InAl3P3Sb [R3m], (11-20) surface, 6.1 Å film
functional: HSE
mean NN distance: 2.402 Å
vertical distance between the film's topmost and bottommost nuclei: 4.929 Å
shortest nearest-neighbor distance: 2.314 Å

ScBi₂InO₆ [R3]
functional: BLYP
remark: doubtful: it includes the strain energy of another functional's geometry
formation enthalpy: -1.90 eV atom⁻¹

BaTiS4 [C2/c], (001) surface, 11.1 Å film
functional: GGA-PBEsol
E_vac − E_CBM: 4.01 eV

Ti₂AlN MAX phase, Na_Ti, site fraction 1/16
functional: r²SCAN
lattice parameter a: 2.995 Å
lattice parameter c: 13.67 Å
average distance from the dopant site to its 3 nearest neighbors: 2.276 Å
volumetric strain based on volume per atom: 1.596 %

palladium phosphide sulfide [P2₁3]
functional: LDA
D(E) averaged from about 0.4 eV below to about 0.4 eV above EF: 0.456 states/eV per atom

orthorhombic cadmium metastannate (100), 11.2 Å thick film
functional: HSE
calculated bandgap energy: 2.46 eV
experiment: bulk CdSnO3 (Pnma): band gap 3.0 eV (powder)

BaLaNO [Pca21]
functional: r²SCAN+rVV10
remark: doubtful: it relaxed to a cell whose proportions differ from the given one's by over 8%
formation enthalpy: -2.13 eV atom⁻¹

weissbergite (thallium antimony disulfide) [P1̄]
functional: r²SCAN
calculated bandgap energy: 1.71 eV
experiment: band gap 1.54 eV (300 K, indirect, electroabsorption)